DFT results

We ran PBE+U on LiCoHf2F11 (C2/m) and found that its formation energy is -3.71 eV atom⁻¹. When ordered Sn0.3Ge0.6Si0.1 (R3m) is calculated with DFT-PBEsol, the formation energy is 0.06 eV atom⁻¹. When Au5In (Pmm2) is calculated with DFT-PBE, the theoretical bandgap energy is 0.00 eV. When Fe2PtNi5 (P4/mmm) is calculated with DFT-PBEsol, the magnetization M is 1.20 μB per atom. We ran DFT-r2SCAN on MnTe (R-3m) (remark: doubtful: it includes the strain energy of another functional's geometry) and found that its formation energy is -0.50 eV atom⁻¹. In the lab, MnTe (P63/mmc) shows a formation enthalpy of -109 kJ/mol (at 298 K, from electromotive forces at 300–450 K). We ran DFT-PBE on HfZrN2 (P-6m2) (P-6m2 order with 50% unlike pairs) (remark: doubtful: it includes the strain energy of another functional's geometry) and found that its energy per atom referenced to the P-6m2-ordered phase with 25% unlike pairs is -1.496 meV per atom. We ran DFT-PBE on a sheet of W2MoS6 (+1.2% uniaxial strain along a shortest lattice vector) and found that its theoretical bandgap energy is 1.81 eV. When ordered In0.5Al0.5P0.5Sb0.5 (Pmm2) (-1% biaxial strain in the (001) plane) is calculated with GW (G0W0@PBE), the theoretical direct gap E_g,dir is 0.651 eV. We ran PBE+D3(BJ) on Se (Pbam) and found that its mass density is 5.946 g/cc, its average distance from each atom to its closest neighbor is 2.614 Å, its cell parameter a is 3.987 Å, its unit-cell parameter b is 7.965 Å, its unit-cell edge length c is 2.778 Å and its shortest distance between selenium and a neighbouring atom is 2.614 Å. When Se (phase not stated) is measured, the density is 4.79 g/cm³ (one of several solid forms). We ran MACE-MPA-0 (machine-learned potential) on HfTa2MoC4 (R3m) and found that its elastic constant C44 is 229.9 GPa, its Poisson's ratio (Hill) is 0.257, its polycrystalline longitudinal sound velocity is 6.955 km/s, its shear sound speed (polycrystalline) is 3.980 km/s and its Debye temperature from elastic constants is 587.4 K. When ordered Hf0.25Zr0.75S2 (P1) (-2.4% uniaxial strain along [100], other dimensions held) is calculated with HSE06@PBE, the theoretical bandgap energy is 1.53 eV. When NbWTe4 (P-6m2) is calculated with optB88-vdW, the density of states within about 0.2 eV of the Fermi energy is 0.535 states/eV per atom.